PBEsol predicts that Se-site As (site 1 of 4) in Cd3ZnSe4 in No. 156 (x_As = 6.25%) has a lattice constant a of 4.187 Å, a lattice constant c of 13.96 Å, a mean distance from the doped site to its 4 nearest neighbours of 2.571 Å and a change in volume per atom of -0.277 %. PBE+D3 predicts that the (0001) Ag surface in No. 166 (4.7 Å thin film) has a work function of 4.41 eV. Measurements on Ag (Fm-3m) find a work function of 4.26 eV (flagged relatively uncertain, photoemission). PET-MAD-S 1.6 (machine-learned potential) predicts that the (11-20) InGaTe2 surface in No. 166 (6.3 Å thin film) has a surface energy of 0.33 J/m². PBE predicts that rock-salt NbC in No. 225 has a density of states within about 0.2 eV of the Fermi level of 0.372 states/eV per atom and a mean Fermi velocity of 8.018 10⁵ m/s. PBEsol gives Sr2SbF in No. 123 a lattice constant a of 5.117 Å and a lattice constant c of 4.358 Å. PBE predicts that the (001) surface of eta-AuSn4 in Ccce (12.9 Å film) has a density of states within about 0.2 eV of the Fermi level of 0.473 states/eV per atom. rev-vdW-DF2 predicts that neutral interstitial O in WMoSeTe3 in No. 156 (calculated in a cell of 24 atoms) has a largest shift of a host atom of 0.577 Å. PBE predicts that In-site Pb in CuPt-ordered InAlP2 in No. 160 (1 out of 7) has a substitution energy of 1.61 eV. PBEsol+D3(BJ) predicts that Cd-site In (site 2 of 4) in Cd4SeTe3 in No. 6 (1 out of 16) (remark: doubtful: it includes the strain energy of another functional's geometry) has a substitution energy of 0.48 eV. SevenNet-0 (machine-learned potential) predicts that Sc2TiSiO7 in Cm has a shear modulus (Hill average) of 53.79 GPa, a Young's modulus (Hill average) of 142.3 GPa, a Poisson's ratio (Hill average) of 0.323, a longitudinal speed of sound in a polycrystal of 7.866 km/s, a transverse speed of sound in a polycrystal of 4.021 km/s and an elastic Debye temperature of 576.2 K. MACE-MPA-0 (machine-learned potential) gives ThCoGa4 in No. 63 a volume of 17.9 Å³ per atom. SevenNet-0 (machine-learned potential) gives Al2CTe in R3m (remark: without LO-TO splitting) a top optical phonon of 672 cm⁻¹. PBEsol predicts that a neutral As antisite on the P site (next to 3 Al and 1 Ga) in Ga3Al2P2As3 in No. 8 (calculated in a cell of 30 atoms) has a calculated widest gap near the Fermi level of 0.942 eV and a calculated gap between filled and empty levels of 0.942 eV. PBE+D3(BJ) gives S-site P (next to 3 Sb) in SbNbS4 in No. 187 (1 out of 16) a lattice constant a of 3.396 Å, a lattice constant c of 12.35 Å, a mean distance from the doped site to its 3 nearest neighbours of 2.632 Å and a change in volume per atom of 1.973 %. LDA gives Ge5STe4 in No. 8 an energy of formation of -0.14 eV per atom. MACE-MPA-0 (machine-learned potential) gives a neutral Ge vacancy (site 3 of 3) in SiGe in Cm (32-atom cell, Ge-rich) a defect formation energy of 2.46 eV. SevenNet-0 (machine-learned potential) predicts that ScBiSb2Se3Te3 in No. 6 has an energy of formation of -0.54 eV per atom. LDA gives neutral interstitial Li in Ge2SiN4 in No. 122 (vs. pure elements, 28 atoms/cell) (remark: doubtful: it includes the strain energy of another functional's geometry) a defect formation energy of 2.26 eV. PBEsol predicts that the (010) ScVB2 surface in No. 11 (9.2 Å thin film) has a density of states within about 0.2 eV of the Fermi level of 0.670 states/eV per atom. PBEsol gives Ti-site Mo in HfTiC2 in No. 59 (1 out of 8) (remark: doubtful: it includes the strain energy of another functional's geometry) a substitution energy of 1.27 eV. PBE predicts that the (001) surface of monoclinic Cr3Se4 in C2/m (17.2 Å film) has a density of states within about 0.2 eV of the Fermi level of 0.377 states/eV per atom, a spin polarisation near the Fermi level of 87.68 % and a largest spin moment on one atom of 3.137 μB. LDA gives the (001) surface of AgCu in P4/nmm (21.5 Å film) a work function of 4.82 eV. LDA gives the (11-20) CuPt-ordered InGaAs2 surface in No. 160 (6.3 Å thin film) an electron affinity of 4.79 eV. PBE predicts that In-site Sn (site 3 of 3) in Ag7In3 in No. 156 (x_Sn = 16.7%) has a density of states within about 0.4 eV of the Fermi level of 0.320 states/eV per atom. PBEsol gives the (11-20) WC-type NbN surface in No. 187 (5.9 Å thin film) a work function of 4.07 eV. In the lab, NbN (phase not stated) shows a work function of 3.92 eV. PBE gives Cd2In3GaO8 in No. 166 (remark: doubtful) a hole mass (harmonic mean over directions) of 1.581 m_e. PBEsol gives Y2CH2 in No. 164 an energy of formation of -0.61 eV per atom. PBE+D3(BJ) gives SbSI in No. 62 a density of 5.390 g/cm³, a mean distance to the nearest neighbour of 2.711 Å, a lattice constant a of 8.428 Å, a lattice constant b of 4.056 Å, a lattice constant c of 10.12 Å and a mean distance from S to its 3 nearest neighbours of 2.626 Å. Measurements on SbSI (Pnma) find a density of 5.33 g/cm³ (308 K, X-ray) and a = 8.52, b = 4.1, c = 10.13 Å (diffraction, on the paper's own axes). PET-OMat-S (machine-learned potential) predicts that Al2NP in No. 166 has a bulk modulus of 147 GPa. RPBE predicts that the (10-10) surface of wurtzite InAs in P63mc (3.7 Å film) (remark: doubtful: it includes the strain energy of another functional's geometry) has a surface energy of 0.27 J/m². In experiments on InAs (F-43m), the surface energy is 0.43 J/m² (single crystal, (110) face, indentation). PBEsol predicts that PtSeTe in No. 156 has a volume of 21.8 Å³ per atom. WC gives Li-site Ni in LiBiCl6 in No. 148 (1 out of 4) (remark: doubtful: it includes the strain energy of another functional's geometry) a substitution energy of 1.79 eV.